{"compound": "rhombohedral ordered AlTe0.5Se0.5", "space_group": "R3m", "method": "PBE0@PBE", "calculated smallest direct gap [eV]": 2.586}
{"compound": "CaMg2Sb2", "space_group": "P-3m1", "system": "-1% uniaxial strain along [11-20]", "experimental value": "unstrained CaMg2Sb2 (Al2CaSi2 type, P-3m1): density = 3.95 g/cm³ (direct density measurement); unstrained CaMg2Sb2 (CaAl2Si2 type, trigonal, P-3m1): a = 4.66, c = 7.58 Å (literature diffraction)", "method": "DFT (PBE)", "lattice constant a [Å]": 4.688, "lattice constant c [Å]": 7.600, "density [g/cm³]": 3.840, "mean distance to the nearest neighbour [Å]": 2.941, "shortest distance from Ca to its first shell of neighbours [Å]": 3.267, "longest distance from Ca to its first shell of neighbours [Å]": 3.286}
{"compound": "hexagonal LuGaO3", "space_group": "P6_3/mmc", "system": "(11-20)-plane biaxial strain: -2.4%", "method": "rSCAN", "calculated smallest direct gap [eV]": 3.248}
{"compound": "dyscrasite (Ag3Sb)", "space_group": "Pmm2", "experimental value": "Ag3Sb (phase not stated): band gap = 0 eV (metallic, no gap)", "method": "AM05", "calculated band gap [eV]": 0.0}
{"compound": "AsP", "system": "sheet, ε_biax = -0.75% in plane", "method": "PBE+D3", "electron affinity [eV]": 3.9}
{"compound": "tetragonal NbVCSi", "space_group": "P4/mmm", "system": "same cell size and shape as NbTaCSi", "method": "DFT (PBEsol)", "density of states within about 0.2 eV of the Fermi level [states/eV per atom]": 0.723, "mean Fermi velocity [10⁵ m/s]": 3.993}
{"compound": "rhombohedral Ge7S3Se4", "space_group": "R3m", "system": "R3m-ordered, unlike-pair fraction 29%", "method": "MACE-MPA-0 (machine-learned potential)", "energy of formation [eV per atom]": -0.2}
{"compound": "orthorhombic Bi2TiFeO6", "space_group": "Amm2", "method": "MACE-MPA-0 (machine-learned potential)", "volume [Å³ per atom]": 16}
{"compound": "Hf2CN", "space_group": "C2/m", "system": "R-3m order", "method": "DFT (PBE)", "calculated band gap [eV]": 0.0}
{"compound": "tetragonal LaBiAl2O6", "space_group": "P4/nbm", "method": "DFT (PBEsol)", "volume [Å³ per atom]": 11}
{"compound": "tetragonal V2RuFe", "space_group": "P4/mmm", "system": "(100)-plane biaxial strain: +1.6%", "method": "CHGNet 0.3.0 (machine-learned potential)", "energy relative to the unstrained cell [meV/atom]": 2.183, "mean in-plane stress, positive in tension [GPa]": 1.624}
{"compound": "orthorhombic ditantalum pentoxide", "space_group": "Cmmm", "system": "(100)-plane biaxial strain: -0.5%", "method": "PBE+rVV10L", "remark": "doubtful", "mean electron mass [electron masses]": 0.40}
{"compound": "CuAu-ordered In0.5Ga0.5Sb", "space_group": "P-4m2", "system": "(001)-plane biaxial strain: +1%", "method": "PET-OMAD-S+D3(BJ) (machine-learned potential)", "volume [Å³ per atom]": 31}
{"compound": "hexagonal Ti3Nb2Al3", "space_group": "P6_3/mcm", "system": "(10-10)-plane biaxial strain: -0.75%", "method": "DFT (PBEsol)", "density of states within about 0.4 eV of the Fermi level [states/eV per atom]": 0.874, "energy relative to the unstrained cell [meV/atom]": 1.221, "mean in-plane stress, positive in tension [GPa]": -1.212}
{"compound": "NbTaCSi", "space_group": "Pmm2", "method": "DFT (r2SCAN)", "density of states within about 0.2 eV of the Fermi level [states/eV per atom]": 0.498, "mean Fermi velocity [10⁵ m/s]": 3.047}
{"compound": "Pb2ZrTiO6", "space_group": "Pmm2", "method": "DFT (r2SCAN)", "longest distance from O to its first shell of neighbours [Å]": 2.118}
{"compound": "tetragonal PbSrTi2O6", "space_group": "P4/mmm", "system": "external pressure of 5 GPa", "method": "revTPSS", "hole mass (harmonic mean over directions) [m_e]": 0.478}
{"compound": "monoclinic ordered Hg0.25Zn0.75S", "space_group": "Pm", "system": "(010)-plane biaxial strain: +1%", "method": "Stillinger-Weber (force field)", "energy relative to the unstrained cell [meV/atom]": 1.453, "mean in-plane stress, positive in tension [GPa]": 1.062}
{"compound": "tetragonal ordered Al0.5Ga0.5P", "space_group": "P-4m2", "method": "DFT (PBE)", "remark": "without LO-TO splitting", "top optical phonon [cm⁻¹]": 423}
{"compound": "tetragonal PdAuAg6", "space_group": "P4/mmm", "system": "(001)-plane biaxial strain: -1.6%", "method": "MACE-MPA-0 (machine-learned potential)", "volume [Å³ per atom]": 17}
{"compound": "Sr2MgReS6", "space_group": "I4/m", "method": "DFT (r2SCAN)", "net moment [μB per atom]": 0.1}
{"compound": "MoReS4", "system": "sheet", "method": "DFT (PBE)", "mean distance to the nearest neighbour [Å]": 2.397, "height between the outermost atoms [Å]": 3.265, "lattice constant a [Å]": 3.145, "lattice constant b [Å]": 5.565, "mean distance from the Mo site to its 6 nearest neighbours [Å]": 2.426}
{"compound": "cubic Ni2AgSn", "space_group": "Fm-3m", "method": "DFT (PBE)", "density [g/cm³]": 9.655, "mean distance to the nearest neighbour [Å]": 2.678, "lattice constant a [Å]": 6.185, "mean distance from the Ag site to its 8 nearest neighbours [Å]": 2.678}
{"compound": "ZrPtS4", "space_group": "P2/m", "method": "DFT (r2SCAN)", "hole mass (harmonic mean over directions) [m_e]": 0.535}
{"compound": "hexagonal SnReSe4", "space_group": "P-6m2", "system": "same cell size and shape as SnReS4", "method": "r2SCAN+rVV10", "density of states within about 0.2 eV of the Fermi level [states/eV per atom]": 0.633}
{"compound": "hexagonal YNbAs2Cl2", "space_group": "P-6m2", "method": "optB88-vdW", "density of states within about 0.2 eV of the Fermi level [states/eV per atom]": 0.752}
{"compound": "monoclinic YScTa2O8", "space_group": "P2", "system": "(010)-plane biaxial strain: -0.75%", "method": "DFT (r2SCAN)", "longest distance from O to its first shell of neighbours [Å]": 2.342, "strain normal to the (010) plane [%]": 0.781}
{"compound": "cubic caesium silver indium chloride", "space_group": "Fm-3m", "system": "same cell size and shape as Cs2AgInBr6", "method": "PET-OMAD-S (machine-learned potential)", "lowest optical phonon at the zone centre (negative if imaginary) [cm⁻¹]": 26.29}
{"compound": "trigonal ordered Sc0.5Al0.5BN2", "space_group": "P3m1", "method": "PET-OMat-S (machine-learned potential)", "remark": "doubtful: it includes the strain energy of another functional's geometry", "energy of formation [eV per atom]": -0.4}
{"compound": "Mo2GaC MAX phase", "space_group": "P6_3/mmc", "system": "uniaxial strain ∥ [1-100]: -2.4%", "experimental value": "unstrained Mo2GaC (MAX phase, P63/mmc): band gap = 0 eV (a metal, no gap)", "method": "BLYP", "calculated band gap [eV]": 0.0}
{"compound": "Ni11Ge2Te4", "space_group": "P4mm", "system": "at 4 GPa", "method": "rVV10", "density of states within about 0.4 eV of the Fermi level [states/eV per atom]": 0.692}
{"compound": "orthorhombic Co4Ni3Cu", "space_group": "Pmmm", "method": "DFT (r2SCAN)", "net moment [μB per atom]": 1.2}